Benchmark for CH3N4NaO2 (P21/c)

### Volume
| source | value | notes |
|---|---|---|
| r2SCAN+rVV10 | 9.65 Å³/atom | calculated |
| expt. | 10.17 Å³/atom | 298 K, diffraction |